{"compound": "Cu2Ga2STe3", "space_group": "C2", "system": "-1% biaxial strain in the (001) plane", "method": "HSE06", "theoretical E_g [eV]": 1.5}
{"compound": "Cd₂ZnO₃", "space_group": "Cc", "system": "10 GPa", "method": "r2SCAN", "remark": "without LO-TO splitting", "highest optical phonon frequency at Γ [cm^-1]": 506}
{"compound": "Sr₃BaS₄", "space_group": "Cmmm", "method": "r2SCAN", "remark": "doubtful", "average electron effective mass [m0]": 0.43}
{"compound": "Ni₆SbAs", "space_group": "Cmmm", "method": "PBEsol+DMFT", "maximum PM-phase persistent d-shell moment [μB]": 0.116, "instantaneous d-shell moment (maximum over sites) [μB]": 0.981, "ratio of the quasiparticle effective mass to the band mass": 1.504}
{"compound": "Cu₂HgO₄", "space_group": "I4₁/amd", "method": "PET-OMat-S (machine-learned potential)", "directionally averaged lattice thermal conductivity κ_L at 300 K [W/(m K)]": 4.649, "lattice contribution to the thermal conductivity normal to the c axis at 300 K [W/(m K)]": 6.842, "lattice thermal conductivity in the c direction at 300 K [W/(m K)]": 0.263, "κ_l,avg (300 K, no isotope scattering) [W/(m K)]": 4.778}
{"compound": "MgCd2WN4", "space_group": "I-42m", "method": "PET-MAD-S 1.6 (machine-learned potential)", "heat of formation [eV/atom]": -0.4}
{"compound": "GaAlNP", "space_group": "P3m1", "system": "uniaxially strained by +1.5% along [0001]", "method": "HSE06", "theoretical E_g [eV]": 0.0}
{"compound": "Ga₃AlBSb₅", "space_group": "Imm2", "method": "PET-MAD-S 1.6 (machine-learned potential)", "Debye temperature from elastic wave velocities [K]": 288.2}
{"compound": "LiTlZrF₆", "space_group": "P312", "method": "PET-OMat-S (machine-learned potential)", "K_0 [GPa]": 25}
{"compound": "Ca₄SnN₄", "space_group": "P1̄", "method": "r2SCAN+rVV10", "remark": "doubtful", "m_h* (harmonic average over directions) [m0]": 2.954}
{"compound": "Pd₂PtIn₃", "space_group": "P3̄m1", "method": "LDA", "electronic DOS in a window of about ±0.2 eV centered on the Fermi energy [states/eV per atom]": 0.357}
{"compound": "barium fluorozirconate", "space_group": "Fm3̄m", "system": "with the lattice vectors of SrZrF₆", "method": "evGW0@r2SCAN", "theoretical smallest valence-to-conduction band gap at the same k-point [eV]": 11.20}
{"compound": "CdPbO₃", "space_group": "R3̄", "system": "with the lattice vectors of CdSnO₃", "method": "r2SCAN", "average nearest-neighbor distance ⟨d_NN⟩ [angstrom]": 2.112, "⟨d⟩ from the Pb site to its 6 NNs [angstrom]": 2.152}
{"compound": "CoNi₅", "space_group": "P6̄m2", "method": "AM05+SOC", "net magnetization [μ_B/atom]": 0.8}
{"compound": "MgGeO₂", "space_group": "P6₃mc", "method": "MVS", "average electron effective mass [m0]": 0.53}
{"compound": "Cd₂SnGeAs₄", "space_group": "I4̄", "method": "r2SCAN", "heat of formation [eV/atom]": -0.2}
{"compound": "AgScGeO₄", "space_group": "I4̄", "method": "r2SCAN", "m_h* (harmonic average over directions) [m0]": 4.364}
{"compound": "strontium titanium oxide", "space_group": "P2₁/m", "system": "uniaxially strained by +3% along [001]", "experimental value": "unstrained SrTiO3 (Pm-3m): volume 11.91 Å³/atom (diffraction)", "method": "r2SCAN", "atomic volume [Å³ per atom]": 17}
{"compound": "TaRh", "space_group": "Cmcm", "method": "r2SCAN", "heat of formation [eV/atom]": -0.5}
{"compound": "wurtzite-derived Mg2SbN3", "space_group": "Cmc21", "system": "-1.6% uniaxial strain along [001]", "method": "HSE06", "theoretical smallest valence-to-conduction band gap at the same k-point [eV]": 2.687}
{"compound": "H₃SBr", "space_group": "R3m", "system": "uniaxially strained by -3% along [11̄00]", "method": "HSE06+BSE", "binding energy E_b of the lowest-energy direct exciton [eV]": 0.827, "energy of the first bright exciton [eV]": 4.974, "index of refraction at 589 nm (excitons included)": 2.188}
{"compound": "KLaHf2O6", "space_group": "P4/mmm", "method": "mBEEF", "heat of formation [eV/atom]": -3.6}
{"compound": "Sc₂GeSe", "space_group": "P6₃/mmc", "system": "with the lattice vectors of Sc₂GeTe", "method": "HSE06", "remark": "without LO-TO splitting", "highest optical phonon frequency at Γ [cm^-1]": 276}
{"compound": "InGaAlN3", "space_group": "Cm", "system": "+1.6% biaxial strain in the (010) plane", "method": "r2SCAN", "lattice parameter a [angstrom]": 11.02, "b lattice parameter [angstrom]": 3.220, "unit-cell edge length c [angstrom]": 4.703, "calculated density [g/cc]": 5.577, "average nearest-neighbor distance ⟨d_NN⟩ [angstrom]": 1.959, "distance from aluminum to the closest atom in its first coordination shell [angstrom]": 1.900}